Calculated properties

| crystal | space group | case | theory | calculated band-gap energy [eV] | measured |
|---|---|---|---|---|---|
| ZrSe2 | R-3m, #166 | - | r²SCAN+rVV10 | 0.55 | ZrSe2 (P-3m1): band gap 1.18 eV |
| YTeI | P4/nmm, #129 | - | MS2 | 1.09 | - |
| SnTaF6 | Fm-3m, #225 | on the lattice of FeTaF6 | DFT (PBEsol) | 0.00 | - |
| NiAu | R-3m, #166 | - | HSE06 hybrid DFT | 0.00 | - |
| MgCd2Zn5O8 | P3m1 | - | SCAN0 | 2.69 | - |
| Pt2Ge | P63/mmc, #194 | - | DFT-LDA | 0.00 | - |
| GaAl2N3 | I4/mmm, #139 | -2.4% biaxial strain in the (001) plane | PBEsol+D3(BJ) | 2.47 | GaAl2N3 (alloy, P63mc): band gap 4.87 eV (film, optical transmittance and reflectance) |
| SnPbHf2O6 | R3m, #160 | - | DD-r²SCANH | 4.11 | - |
| CsSrBiBr6 | P312 | - | HSE06 hybrid DFT | 4.51 | - |
| MgPO3 | R-3 | - | r²SCAN+D4 | 3.00 | - |
| CsRb4F5 | C2/m | - | r²SCAN+D3(BJ) | 6.29 | - |
| Cd5ZnSTe5 | P3m1, #156 | - | DD-RSH-CAM | 1.41 | - |
| Au2InAlS2Se2 | C2 | -1% biaxial strain in the (010) plane | r²SCANh | 2.54 | - |
| CdBe2S2Se | Imm2, #44 | - | HSE06 hybrid DFT | 2.66 | - |
| chalcopyrite AgInSe2 | - | -4.5% uniaxial strain along [110] | HSE06 hybrid DFT | 0.95 | unstrained AgInSe2 (I-42d): band gap 1.2 eV |
| AlSe2 | P-1, #2 | - | rVV10 | 0.73 | - |